DFT results

Crystal	Symmetry	Case	Theory	Remark	Result	expt.
Cs$_{2}$SnBrI$_{3}$	Immm	-	r2SCAN+D3(BJ)	-	electron effective mass 0.15 mₑ	-
MgNi$_{5}$	-	(010) thin film, about 11 Å thick, with Pt for the outermost Ni	PBEsol+DMFT	-	largest long-lived d-shell local moment in the paramagnetic state 0.287 Bohr magnetons; largest equal-time local magnetic moment of any d shell 1.010 Bohr magnetons; QP mass enhancement 1.909	-
NaCu$_{4}$Se$_{3}$S	P3m1	-	AM05	-	electronic density of states near the Fermi level (within about 0.4 eV) 0.285 states/eV per atom	-
Sr$_{3}$Al$_{2}$SnO$_{9}$	P$\bar{3}$m1	neutral Sr vacancy (site 2 of 2), 45-atom cell	r2SCAN meta-GGA	-	electronic density of states near the Fermi level (within about 0.4 eV) 0.688 states/eV per atom	-
Fe$_{3}$CoB$_{4}$	Cm	-	DFT-LDA	-	total magnetic moment per atom 0.27 μ_B/atom	-
H2InAsO5	P-1	Zn substituting for In, 1 in 4	HSE06 hybrid DFT	-	computed occupied-unoccupied gap 2.262 eV; net spin magnetic moment per cell 1 Bohr magnetons; maximum local spin moment 0.550 Bohr magnetons	-
Ga7AlP4As4	P3m1	Ge substituting for As (site 4 of 4), 1 in 12	r2SCAN meta-GGA	-	unit cell dimension a 3.913 Å; unit-cell parameter c 25.94 Å; mean dopant-site bond length (CN = 4) 2.419 Å; volume change per atom 0.046 %	-
B20 NiSi	-	W at the Si position, 1 in 16	r2SCAN meta-GGA	-	ΔE$_{sub}$ 0.75 eV	-
TaNbMoP$_{3}$	Amm2	-	rev-vdW-DF2	-	electronic density of states near the Fermi level (within about 0.2 eV) 0.315 states/eV per atom	-
Sc4Zr	I4/m	(110) surface, 15.2 Å film	DFT (PBEsol)	-	work function 3.03 eV	-
2H ε-GaSe	-	In at the Se position (site 2 of 2), 1 in 16	r2SCAN meta-GGA	-	computed widest DOS gap near the Fermi level E$_{F}$ 0.259 eV; computed occupied-unoccupied gap 0.000 eV	undoped GaSe (P-6m2): band gap 2.0 eV (300 K)
Ba$_{3}$SnCl$_{2}$	Immm	(100) surface plane, 9.5 Å film	PET-OMat-S (machine-learned potential)	-	surface energy σ 0.36 J/m²	-
Au$_{3}$In$_{2}$Sn	P2$_{1}$/m	-	DFT (PBEsol)	-	unit cell dimension a 8.379 Å; lattice constant b 3.815 Å; unit-cell parameter c 8.945 Å; density ρ 12.13 g/cc; average nearest-neighbor distance 2.771 Å; β (conventional cell) 115.9 degrees	-
BaCaZnAs$_{2}$	Cmc2$_{1}$	(110) surface plane, 12.5 Å film	TM	-	IP 2.89 eV	-
orthorhombic Ta2NbWRu2(100) surface	Cmmm, No. 65	4.4 Å thick	DFT (PBEsol)	-	surface energy σ 2.66 J/m²	-
Pd$_{4}$Au$_{3}$Al	I4/mmm	neutral Au antisite on the Al site, 32-atom cell	HSE06 hybrid DFT	-	electronic density of states near the Fermi level (within about 0.4 eV) 0.244 states/eV per atom	-
wakefieldite (YVO$_{4}$)	-	-	DFT (PBEsol)	-	low-frequency dielectric constant 11.5	static permittivity 11.03 (polycrystal, microwave TE01δ resonator)
Cu5Pd3Sn3	Cm	-	DFT (PBEsol)	-	enthalpy of formation -0.23 eV per atom	-
AuCu	Pmma	neutral Au antisite on the Cu site, 32-atom cell, Cu-rich	r2SCAN+rVV10	doubtful: it includes the strain energy of another functional's geometry	E$_{f}$ 0.35 eV	-
Ga$_{3}$Al$_{2}$P$_{2}$Sb$_{3}$	Cm	-	DFT (PBEsol)	without LO-TO splitting	highest-frequency Γ mode without LO–TO splitting 405 1/cm	-
VNi	P4/nmm	neutral V vacancy, 32-atom cell, Ni-rich	PET-OMat-S (machine-learned potential)	-	E$_{f}$ 2.43 eV	-
beta-Ni$_{2}$P$_{2}$O$_{7}$	-	-	HSE06 hybrid DFT	not the ground state	maximum local spin moment 1.787 Bohr magnetons	-
RbSrCl2Br	P4/mbm	(101) surface, 4.7 Å film	DFT (PBEsol)	-	surface energy σ 0.26 J/m²	-
Ge3Si2C	I-4m2	neutral Ge vacancy (next to 4 Si), 54-atom cell	HISS	-	electronic density of states near the Fermi level (within about 0.4 eV) 0.043 states/eV per atom	-